DFT results

Calculations on Pd12PtCuVTa [Immm, orthorhombic] with HSE06 yield a calculated band gap of 0.00 eV.
Calculations on NaH3O2 [Pbca] with HSE06+D3 yield a calculated band gap of 6.28 eV.
Calculations on BiHgCsF6 [P312, trigonal] with HSE06 yield a calculated band gap of 4.93 eV.
Calculations on a (110) slab of Sn2CaS3 [I4/mmm, tetragonal] (11.4-Å-thick slab) with rev-vdW-DF2 yield a calculated band gap of 1.48 eV.
Calculations on a (100) slab of GaPd2BaSb [P4/nmm, tetragonal] (9.3-Å-thick slab) with HSE06 yield a calculated band gap of 0.00 eV.
With MN15, we obtain for HfCu2Rb2Te4 [C222, orthorhombic] a calculated band gap of 3.12 eV.
With HISS+SOC, we obtain for a (001) slab of ZrLu2O5 [Cmcm, orthorhombic] (16.1-Å-thick slab) a calculated band gap of 5.09 eV.
Calculations on HfSSe [C2/c, monoclinic] with HSE06+D3 yield a calculated band gap of 1.49 eV.
Calculations on the (010) surface of BaZnIn [C2/m] (5.0 Å film) with LDA yield a calculated band gap of 0.00 eV.
Calculations on an isolated sheet of TiZrSe2Te2 [Pm, monoclinic] (2L) with HISS yield a calculated band gap of 0.00 eV.
Calculations on the (101) surface of Ti2IrGe2 [P4/mnc] (9.6 Å film) with r2SCAN yield a calculated band gap of 0.00 eV.
Calculations on Ca2AgAuAs2 [P-6m2] with HSE06 yield a calculated band gap of 0.00 eV.
With HSE06, we obtain for Y2TaNbN4O2 [Pm] a calculated band gap of 3.40 eV.
Calculations on a thin film exposing the (100) face of Sn2AuPtSr (film thickness ~9 Å, plane indexed on the ordered lattice) with mBEEF yield a calculated band gap of 0.00 eV.
Calculations on Ag3LiBa2Ge4 [P-4m2, tetragonal] with LDA yield a calculated band gap of 0.00 eV.
With HSE06, we obtain for a (010) slab of Zn3Hg2Se4Te [R3m, rhombohedral] (8.4-Å-thick slab) a calculated band gap of 1.81 eV.
Calculations on NiCu3RhTa [R3m, rhombohedral] with rMS-RPBEl yield a calculated band gap of 0.00 eV.
With PBEsol, we obtain for FeCoPtNi [R3m] a calculated band gap of 0.00 eV.
Calculations on a (010) slab of PdIrNb2Si2 [Pmc21, orthorhombic] (22.0-Å-thick slab) with LDA yield a calculated band gap of 0.00 eV.
Calculations on an isolated sheet of W2SeTe3 [P21/m, monoclinic] (1 monolayer) with HSE06 yield a calculated band gap of 1.57 eV.
Calculations on Mg2Sr3Ba3 [C2/m, monoclinic] with PBEsol yield a calculated band gap of 0.00 eV.
With HSE12, we obtain for TaS2H [R3m] a calculated band gap of 3.07 eV.
With PBEsol, we obtain for a (010) slab of PtNbGe [P21/m, monoclinic] (7.8-Å-thick slab) a calculated band gap of 0.00 eV. In experiments on bulk PtNbGe (Pnma), the band gap is 0 eV (metallic, no gap).
Calculations on ZnInLaTeSe2 [Pm, monoclinic] with HSE06 yield a calculated band gap of 1.49 eV.
With PBEsol, we obtain for a (010) slab of Cu4Co3 [Imm2, orthorhombic] (8.9-Å-thick slab) a calculated band gap of 0.00 eV.
With sX-LDA, we obtain for a (11-20) slab of RbGeSbBr6 [P312, trigonal] (7.2-Å-thick slab) a calculated band gap of 3.05 eV.
Calculations on a (001) slab of IrCa2Sr [Cmcm, orthorhombic] (18.4-Å-thick slab) with HSE06 yield a calculated band gap of 0.00 eV.
With HSE06@PBE, we obtain for an isolated sheet of Sn2S3Se [Cm, monoclinic] (2L) a calculated band gap of 1.75 eV.
With optPBE-vdW, we obtain for a (110) slab of Pt4Ta3 [I4/mmm, tetragonal] (11.9-Å-thick slab) a calculated band gap of 0.00 eV.
Calculations on Ge2Sn3C3 [Pm, monoclinic] with PBEsol+D3(BJ) yield a calculated band gap of 0.00 eV.
Calculations on a (11-20) slab of Al2PtIrMg4 [P-6m2, hexagonal] (6.5-Å-thick slab) with SG4 yield a calculated band gap of 0.00 eV.
Calculations on HfS3 [P21/m] with DD-PBE0 yield a calculated band gap of 1.90 eV. As measured, it has a band gap of 1.95 eV.